DFT results

| Crystal | Space group | Case | Theory | Calculated energy band gap [eV] | experimental value |
|---|---|---|---|---|---|
| tetragonal CdGa2S4 | P-42m | - | HSEsol | 2.83 | CdGa2S4 (I-4): band gap = 3.44 eV (298 K, direct; nature of gap disputed, absorption) |
| tetragonal MgIn2S4 | I-4 | - | an optimally tuned hybrid with spin-orbit coupling | 3.67 | - |
| NaNi3AlO5 | P21/m | - | r²SCAN | 1.99 | - |
| cubic MnRhP | F-43m | - | r²SCAN | 0.00 | - |
| TaCoP | Pnma | no spin | GGA-PBE | 0.00 | - |
| trigonal Tl2ZrF6 | P-3m1 | - | HSE | 6.04 | - |
| rhombohedral BiAu3S3 | R3c | - | HSE | 1.61 | - |
| rhombohedral AgBi2SbO6 | R3 | - | HSE | 3.87 | - |
| tetragonal Li2AlBO4 | I-4 | - | HSE | 7.96 | - |
| orthorhombic K2MgSn | Cmcm | - | HSE | 0.45 | - |
| LiCaC2N | Cm | - | GGA-PBEsol | 2.41 | - |
| SnSe | I4mm | - | r2SCAN+rVV10 | 0.26 | SnSe (orthorhombic layered (GeS type), Pnma): band gap = 0.8 eV (single crystal, 300 K, optical reflectance) |
| BaSbO2Cl | Cmcm | - | HSE | 4.02 | - |
| monoclinic MnZrNb2O8 | P2 | - | r2SCAN+U | 2.67 | - |
| triclinic Na3Mn2O5 | P-1 | - | r2SCAN+U | 1.73 | - |
| cubic VMnBe4 | F-43m | - | HSE | 0.00 | - |
| hexagonal Y2(BO3)Cl3 | P-62m | - | r2SCANh | 4.97 | - |
| LaAuGa | P63/mmc | no spin | r²SCAN | 0.00 | - |
| rhombohedral CaAl2O(BO3)2 | R-3c | - | HSE | 6.58 | - |
| cubic Li7Rh | Fm-3m | - | r²SCAN | 0.00 | - |
| orthorhombic LiAg3O2 | Ibam | - | GGA-PBE | 0.76 | - |
| orthorhombic W2IrB6 | Cmcm | - | r²SCAN | 0.00 | - |
| tetragonal TaCo2B4 | P42/nmc | - | r²SCAN | 0.00 | - |
| orthorhombic K2P2S6 | Immm | - | GW (G0W0@r2SCAN) | 3.56 | - |